Simulation summary

LDA predicts that BeCu2SnSe4 in Aem2 has a density of states within about 0.4 eV of the Fermi energy of 0.286 states/eV per atom. r2SCAN0 predicts that In3AlP2As2 in Cmm2 has a calculated band gap of 2.36 eV. PBEsol predicts that manganous sulfide (MnS) in P42/mnm (at 2.5 GPa) (remark: doubtful) has an electron effective mass m* of 1.58 m_e. r2SCAN predicts that CoPt7 in Fm-3m (no spin) has a volume per atom of 14.7 Å³ per atom. PBEsol predicts that titanite-type CaGe2O5 in C2/c (+3.6% shear strain between [100] and [010]) has a mh* (harmonic average over directions) of 2.645 m_e, a strain energy of 2.247 meV per atom and a shear stress τ of 1.797 GPa. LDA predicts that SbGa2NAs2 in Imm2 (remark: doubtful: it includes the strain energy of another functional's geometry) has a ΔEf of 0.06 eV/atom. PBEsol gives WCo4Rh4 in Cm (-1% biaxial strain in the (100) plane) a volume per atom of 12.2 Å³ per atom. r2SCAN predicts that BaLa2N2 in I4/mmm (on the lattice of BaY2N2) has a density of states within about 0.2 eV of the Fermi energy of 0.335 states/eV per atom. PET-MAD-S 1.6 (machine-learned potential) predicts that Sc3In2N5 in Immm (-1.5% biaxial strain in the (100) plane) has a strain energy of 7.370 meV per atom and an average in-plane stress (tensile positive) of -6.822 GPa. LDA predicts that InNbS3 in P21/m (+1% biaxial strain in the (100) plane, other dimensions held) has a density of states within about 0.2 eV of the Fermi energy of 0.214 states/eV per atom. PET-OMat-S (machine-learned potential) gives CeAuOS in Cmme (+3.6% shear strain between [010] and [001]) a strain energy of 0.930 meV per atom and a shear stress τ of 0.465 GPa. HSE06 gives Cs4AuH3 in Fmmm (Fmm2 order) a calculated band gap of 2.58 eV. BEEF-vdW predicts that Ca2MgCu2 in Immm has a density of states within about 0.2 eV of the Fermi energy of 0.616 states/eV per atom. r2SCANh predicts that BaCaMnO4 in I4mm (+1.5% uniaxial strain along [001]) has a net spin moment of 0.00 μB/atom. HISS predicts that Ti2In3 in P4/m has a calculated band gap of 0.00 eV. r2SCAN predicts that ReSSe in Pm has a density of states within about 0.4 eV of the Fermi energy of 0.276 states/eV per atom. HISS predicts that TaPd2Au in I4/mmm (on the lattice of TaPd2Cu) has a B0 of 336 GPa. TASK gives Cs2TlAlCl6 in Fm-3m (+1.5% biaxial strain in the (111) plane) a mh* (harmonic average over directions) of 1.586 m_e. rev-vdW-DF2 predicts that CTl4Cl6O in R3m has a mh* (harmonic average over directions) of 1.107 m_e. PBEsol+SOC predicts that InMnVH6 in P312 has a density of states within about 0.2 eV of the Fermi energy of 0.226 states/eV per atom, a largest local magnetic moment (spin contribution) of 1.086 μ_B and a maximum absolute local orbital moment of 0.009 μ_B. In experiments on unstrained RuO2 (P42/mnm), the band gap is 0 eV (a metal, no gap). r2SCAN+rVV10 predicts that rutile-type ruthenia (-2% biaxial strain in the (001) plane) has a calculated band gap of 0.00 eV. r2SCAN gives Co2AlSn2 in P-3m1 a B0 of 140 GPa. LDA gives Pb3GeSe4 in Pm (Pm order) a calculated band gap of 0.25 eV. HSE06 predicts that Ba2PdNiSb2 in P-6m2 (+2.4% biaxial strain in the (0001) plane, other dimensions held) has a calculated band gap of 0.00 eV.